Computed values

## ordered Hf0.5Zr0.5O2 (P-4m2, No. 115), under 4 GPa
DFT (PBE) results
remark: without LO-TO splitting
maximum zone-center phonon frequency (no LO-TO splitting): 653 cm^-1

## CdCrBO4 (Ccc2, No. 37)
PBE+U results
maximum local spin moment: 2.920 μB

## wurtzite InP (P63mc), at 0.5 GPa
GFN1-xTB (tight binding) results
remark: without LO-TO splitting
maximum zone-center phonon frequency (no LO-TO splitting): 340 cm^-1
experiment: InP (F-43m): highest zone-centre phonon 304 cm⁻¹ (at room temperature, by Raman scattering, on a single crystal)

## Y2InN3 (Immm, No. 71)
PET-OMAD-S (machine-learned potential) results
lowest zone-center optical phonon frequency (negative if imaginary): 107.0 cm^-1

## RuSi (P-6m2, No. 187)
DFT (PBE) results
average volume per atom: 13.6 Å^3/atom

## ordered In0.75Ga0.25Sb0.25P0.75 (R3m, No. 160), under biaxial strain of -1% in the (0001) plane
DFT (PBE) results
lowest zone-center optical phonon frequency (negative if imaginary): 53.93 cm^-1

## MoSnS2Te2 (P-6m2, No. 187), under 6 GPa
rev-vdW-DF2 results
lattice parameter a: 3.502 angstrom
c: 12.04 angstrom
ρ: 6.932 g/cm^3
mean NN distance: 2.653 angstrom
d_min(Mo–first shell): 2.707 angstrom
maximum distance from Mo to its first-shell neighbors: 2.707 angstrom

## face-centered cubic Au
DFT (PBEsol) results
average volume per atom: 17.3 Å^3/atom
experiment: volume 16.96 Å³/atom (diffraction)

## BiSbSe3 (Immm, No. 71)
DFT (PBEsol) results
formation enthalpy: -0.13 eV/atom

## cassiterite (SnO2), [001] axis strained uniaxially by +2%
DFT (PBEsol) results
average volume per atom: 12.3 Å^3/atom
experiment: unstrained SnO2 (P42/mnm): volume 11.91 Å³/atom (diffraction)

## fluorite CaF2
DFT (PBEsol) results
computed minimum direct energy gap: 7.504 eV
experiment: smallest direct gap 11.7 eV (fluorite, single crystal, Γ15-Γ1 interband transition, above exciton peak, reflection spectra)

## CrOsO6 (P4/mbm, No. 127), under biaxial strain of +0.5% in the (001) plane
DFT (PBEsol) results
DOS near EF (about ±0.4 eV): 0.460 states/eV per atom
energy difference ΔE with respect to the unstrained lattice: 0.530 meV/atom
mean in-plane stress (negative in compression): 1.382 GPa

## Ti3AlC (Pm-3m, No. 221)
DFT (PBE) results
lowest zone-center optical phonon frequency (negative if imaginary): 219.6 cm^-1

## ZrVC2 (R-3m, No. 166)
DFT (PBEsol) results
lowest zone-center optical phonon frequency (negative if imaginary): 189.8 cm^-1

## CaSc2TiO6 (Imm2, No. 44)
hybrid DFT (HSE06) results
computed minimum direct energy gap: 4.603 eV

## ordered W0.5Mo0.5N (C2/m, No. 12), [010] axis strained uniaxially by +0.8%
DFT (PBEsol) results
lattice parameter a: 12.38 angstrom
b: 2.853 angstrom
c: 7.506 angstrom
ρ: 12.87 g/cm^3
mean NN distance: 2.160 angstrom
d_min(W–first shell): 2.153 angstrom